Q: What does PET-OMAD-S (machine-learned potential) give for trigonal Te in P3_121 (uniaxially strained by -1.5% along [11-20]) (remark: without LO-TO splitting)?
A: The highest phonon wavenumber at q = 0 (without LO–TO splitting) is 123 1/cm.
In the lab, unstrained Te (P3221) shows a highest zone-centre phonon of 141 cm⁻¹ (Raman at room temperature).

Task: estimate the PET-OMat-S (machine-learned potential) result for SnSiGe2 in P3m1 (+1.5% biaxial strain in the (0001) plane, other dimensions held).
Answer: energy difference ΔE with respect to the unstrained lattice 4.885 meV atom⁻¹ and mean biaxial stress (tension positive) 1.940 GPa

Q: What does MACE-MPA-0+D3(BJ) (machine-learned potential) give for WMoS2Se2 in P-6m2 (+3.6% biaxial strain parallel to (0001), zero out-of-plane strain)?
A: The wavenumber of the lowest-lying optical phonon at the Brillouin zone centre (negative if imaginary) is 16.43 1/cm.

Q: What does DFT (LDA) give for TaHf5C4Si2 in P-3m1?
A: The calculated Eg is 0.00 eV.

Task: estimate the DFT-PBE result for Co3Pd2Ni3 in Pm (+2% biaxial strain in the (001) plane).
Answer: a 4.576 angstrom, cell parameter along the b axis 2.654 angstrom, lattice parameter c 8.225 angstrom, D_calc 9.405 g/cc, mean nearest-neighbor separation 2.498 angstrom and minimum distance from Ni to its nearest neighbors 2.449 angstrom

Task: estimate the DFT (LDA) result for SnMoSe4 in P2_1/m ([010]–[100] shear strain: +1.5%).
Answer: density of states within about 0.4 eV of the Fermi energy 0.352 states/eV per atom, energy difference ΔE with respect to the unstrained lattice 0.698 meV atom⁻¹ and shearing stress (τ) 0.649 GPa

Task: estimate the LAK result for WMo2N3 in C2/m (33% unlike-species pairs, C2/m ordering).
Answer: density of states within about 0.4 eV of the Fermi energy 0.440 states/eV per atom

Q: What does PBE+rVV10L give for VC in P-6m2?
A: The mean atomic volume is 9.3 Å³ per atom.
When VC (Fm-3m) is measured, the volume is 9.14 Å³/atom (diffraction).

Q: What does MACE-MPA-0 (machine-learned potential) give for In3Ga2Sb5 in R3m (-1% biaxial strain in the (0001) plane)?
A: The mean atomic volume is 33.1 Å³ per atom.

Q: What does PET-OMat-S (machine-learned potential) give for NbMo in Cmmm (+1.5% biaxial strain parallel to (100)) (remark: without LO-TO splitting)?
A: The highest phonon wavenumber at q = 0 (without LO–TO splitting) is 220 1/cm.

Task: estimate the DFT (LDA) result for SnCaHf2O6 in Amm2 (remark: without LO-TO splitting).
Answer: highest phonon wavenumber at q = 0 (without LO–TO splitting) 821 1/cm

Q: What does MS2 give for TaWMo in Amm2?
A: The density of states within about 0.2 eV of the Fermi energy is 0.466 states/eV per atom.

Q: What does WC give for HfZr3O8 in Pmmm (pressure: 6 GPa) (remark: doubtful)?
A: The directional harmonic mean hole mass ⟨1/mh*⟩⁻¹ is 0.705 m_e.

Task: estimate the DFT-PBEsol result for RhCo5Al6 in P4/mmm.
Answer: a 2.854 angstrom, lattice parameter c 17.06 angstrom, D_calc 6.684 g/cc and mean nearest-neighbor separation 2.459 angstrom

Task: estimate the MACE-MPA-0 (machine-learned potential) result for HfTi2MoN4 in P4/mmm.
Answer: VRH shear modulus G 102.2 GPa, VRH Young's modulus 270.5 GPa, c11 439.7 GPa, c12 243.4 GPa, c13 134.7 GPa and c33 403.4 GPa

Q: What does PET-OMat-S (machine-learned potential) give for MnGa4 in Im-3m?
A: The mean atomic volume is 17.7 Å³ per atom.

Q: What does PBE+U give for GdPd2C2 in Fddd?
A: The mean atomic volume is 14.6 Å³ per atom.

Task: estimate the DFT-PBEsol result for SnSi5 in I-4m2.
Answer: a 3.964 angstrom, lattice parameter c 16.91 angstrom, D_calc 3.239 g/cc, mean nearest-neighbor separation 2.404 angstrom, minimum distance from Sn to its nearest neighbors 2.545 angstrom and distance from tin to the furthest atom in its first coordination sphere 2.545 angstrom

Task: estimate the DFT-PBEsol result for MnRhSi in Pnma.
Answer: D_calc 7.790 g/cc, mean nearest-neighbor separation 2.407 angstrom, a 5.845 angstrom, cell parameter along the b axis 3.778 angstrom, lattice parameter c 7.178 angstrom and Rh-site bond length averaged over the 4 nearest neighbours 2.360 angstrom

Q: What does DFT-r2SCAN give for TaWRu3Co3 in P4mm (+1.5% biaxial strain parallel to (001))?
A: The lattice strain Δd/d0 of the (001) planes is -1.648 %.

Q: What does PET-OMAD-S (machine-learned potential) give for NbZrSi2O8 in I-4m2 (-3% biaxial strain parallel to (110))?
A: The energy difference ΔE with respect to the unstrained lattice is 18.55 meV atom⁻¹ and the mean biaxial stress (tension positive) is -9.384 GPa.

Task: estimate the PET-OMat-S (machine-learned potential) result for GaAlPBi in Pmm2 (on the lattice of GaAlPSb).
Answer: bulk modulus K 66 GPa

Task: estimate the DFT-HSE06 result for InGaAs2 in P3m1.
Answer: calculated Eg 0.43 eV
In the lab, Ga0.5In0.5As (alloy) shows a band gap of 0.8 eV (polycrystal, 100 K, direct, n = 5e16 to 2.5e18 cm-3, photoconductivity).

Task: estimate the DFT-PBEsol result for SiO2 in Fd-3m.
Answer: calculated Eg 5.48 eV
When SiO2 (amorphous, fused silica) is measured, the band gap is 9.0 eV (298 K).

Task: estimate the TPSS result for YbAu2In in Fm-3m (+1.5% biaxial strain parallel to (111)).
Answer: density of states within about 0.2 eV of the Fermi energy 0.374 states/eV per atom and ⟨vF⟩ 9.848 10⁵ m/s

Q: What does PBE+D3+SOC give for Cd2SeTe in P3m1 (-3% biaxial strain in the (0001) plane)?
A: The calculated Eg is 0.00 eV.

Q: What does SevenNet-0 (machine-learned potential) give for Ba2TiNbO6 in P-3m1?
A: The ΔHf is -2.79 eV per atom.

Q: What does PET-OMAD-S (machine-learned potential) give for Hg2SeTe in R3m?
A: The mean atomic volume is 31.7 Å³ per atom.

Q: What does DFT-PBE give for Ta2Ti2CN3 in Pmm2?
A: The mean atomic volume is 10.4 Å³ per atom.

Task: estimate the PBE+D3(BJ) result for InSbSeTe2 in R3m.
Answer: D_calc 6.527 g/cc, mean nearest-neighbor separation 2.931 angstrom, a 4.184 angstrom, lattice parameter c 28.73 angstrom and In-site bond length averaged over the 6 nearest neighbours 2.913 angstrom

Q: What does DFT-PBE give for Na2VOsO6 in R-3?
A: The density of states within about 0.2 eV of the Fermi energy is 0.337 states/eV per atom.

Q: What does DFT-PBEsol give for SnGe in P6_3/mmc?
A: The isotropic aggregate VP is 3.251 km s⁻¹, the shear sound speed (polycrystalline) is 1.410 km s⁻¹ and the Debye characteristic temperature from elastic data is 165.0 K.